r²SCAN gives HfTa3C2 (P-3m1) a magnetic moment per atom of 0.00 μB/atom. r²SCAN predicts that Pd4CuGaP (1 1 2) (P4/mmm) (remark: on (112), with the saddle 0.29 eV below the gas) has an Ea(H2S(g) dissociative adsorption, r2SCAN) of 0.00 eV. a learned potential, on slabs that it relaxed and DFT didn't predicts that Bi2GeO5 (Cmc21) (face: (1 0 0)) has a mean surface energy γ of the equilibrium morphology (slabs relaxed by ML force field, not by DFT) of 0.93 J/m2, an area fraction of the dominant facet family in the Wulff shape (MLIP-relaxed slabs, no DFT relaxation) of 30 %, a flatness of the equilibrium crystal shape from slabs relaxed with a machine-learning potential rather than DFT of 1.03, an elongation of the Wulff polyhedron based on surface slabs relaxed by a machine-learned force field instead of DFT of 1.1, a sphericity of the equilibrium crystal shape from slabs relaxed with a machine-learning potential rather than DFT of 0.953 and a {100} contribution to the surface area of the equilibrium crystal shape (ECS), from slabs optimized with an ML potential rather than DFT of 6 %. r²SCAN gives an isolated Cu solute atom in CoGa2 (P4/mmm) an E_sol(Cu_Ga) of 0.08 eV, a solution energy of Cu on the Ga site at saturation of 0.20 eV, a change in supercell volume on replacing one gallium atom with copper of -2.1 Å³ and a binding energy E_bind of the Cu–vacancy pair (Cu on the Ga sublattice) of -0.13 eV. RPBE predicts that Li7Hg2 (P-3m1) has an E_ads(H) from RPBE of -0.56 eV, an E_ads of OH (RPBE) of -2.02 eV and a RPBE adsorption energy of H relative to that of OH of 1.46 eV. r²SCAN gives SrAuSi3 (I4mm) a crystal density of 6.31 g/cc, a formation energy with respect to competing phases of 77 meV atom⁻¹, a cohesive energy of 4.22 eV per atom and a density of states at the Fermi energy of 0.24 per eV per atom. r2SCAN+rVV10 gives SrGa2Te4 (Cccm) a magnetic moment per atom of 0.00 μB/atom. r²SCAN predicts that MgCdSi2P4 (I-42m) has a static permittivity εs in the screened Coulomb potential of a point charge of 11.1. r²SCAN predicts that FeCo5Ga2 (P4/mmm) has a K0 of 189 GPa. r²SCAN gives YNiAl4Ge2 (R-3m) a ΔHf of -0.56 eV per atom. r²SCAN gives L10 MnPd an elongation ratio of the Wulff shape of 1.052, a Wulff shape flatness of 1, a Wulff-shape surface energy Σγ_hkl A_hkl/ΣA_hkl of 1.66 J/m2, a formation energy of a 5 nm nanoparticle of -0.347 eV per atom and a sphericity (Wulff construction) of 0.93. r²SCAN gives Na4AlTiGe2O8(PO4) (Cc) a crystal density of 3.54 g/cc, a formation energy with respect to competing phases of 47 meV atom⁻¹ and a cohesive energy of 5.17 eV per atom. r²SCAN predicts that Ti9C2O4 (P-3c1) has a crystal density of 5.06 g/cc, a formation energy with respect to competing phases of 66 meV atom⁻¹, a cohesive energy of 6.39 eV per atom and a density of states at the Fermi energy of 0.45 per eV per atom. r2SCAN+rVV10 predicts that BiInO4 (Cmmm) has a ΔHf of -1.36 eV per atom. r²SCAN gives tetragonal Heusler Rh2FeSn (1 0 0) a surface energy of 1.84 J/m2. r²SCAN gives Zr15TcO32 (P1) a volume per atom of 11.8 Å³ per atom. r²SCAN gives Ag2SnSeS2 (Cmc21) a magnetic moment per atom of 0.00 μB/atom. r²SCAN predicts that Nb5Mo3 (P4/mmm) has a volume per atom of 17.0 Å³ per atom. r2SCAN+U predicts that the (0001) surface of Mg2Mn3O8 (P63mc) (remark: may be polar) has a surface energy of 1.09 J/m2. HSE06, as a correction to r2SCAN+rVV10 predicts that pyrochlore Hg2Ni2OF6 (1 1 0) (remark: from the mean of two faces 0.3 eV apart; about 0.7 eV more on a face of like energy) has an ionization energy I from DFT-HSE06 of 7.23 eV and an EA (HSE06, most stable surface) of 5.09 eV. r2SCAN+U predicts that BaVO3 (P1) has a K0 of 121 GPa. r²SCAN gives an isolated Sb solute atom in Zr4BN3 (Pm-3m) a Sb solution enthalpy of 4.58 eV, a solution energy of Sb at the solubility limit of 6.21 eV and a volume change per Sb solute atom of 26.5 Å³. r2SCAN+rVV10 gives Ba2PtSb2 (C2/m) a modulus of elasticity in shear of 23 GPa and a Young modulus of 59 GPa. Experiment gives Nb3Te4 (P63/m) a volume of 25.69 Å³/atom (diffraction). DFT-LDA gives Nb3Te4 (P63/m) a volume per atom of 24.8 Å³ per atom. r²SCAN predicts that Zr6CoAs2 (21-30) (P-62m) (non-spin-polarized) has a surface energy of 1.70 J/m2. r2SCAN+rVV10 predicts that MgNi3 (Pm-3m) has a crystal density of 7.16 g/cc, a formation energy with respect to competing phases of 101 meV atom⁻¹, a cohesive energy of 4.15 eV per atom and a density of states at the Fermi energy of 0.70 per eV per atom. r²SCAN gives the (10-11) surface of Ti3Mn2Rh (P-3m1) a surface energy of 2.22 J/m2. r²SCAN predicts that MgCuAs (Pnma) has a ΔHf of -0.44 eV per atom. r²SCAN gives Sc2SnO5 (Cmcm) a crystal density of 4.48 g/cc, a formation energy with respect to competing phases of 38 meV atom⁻¹ and a cohesive energy of 6.26 eV per atom. DD-r2SCANH with spin-orbit coupling gives AgBi5Nb4O18 (Cm) a calculated band gap Eg of 3.68 eV. r²SCAN gives CaLa2Bi2 (I4/mmm) a modulus of elasticity in shear of 25 GPa and a Young modulus of 63 GPa. rev-vdW-DF2 predicts that MgSnF4 (C2) has a volume per atom of 14.3 Å³ per atom.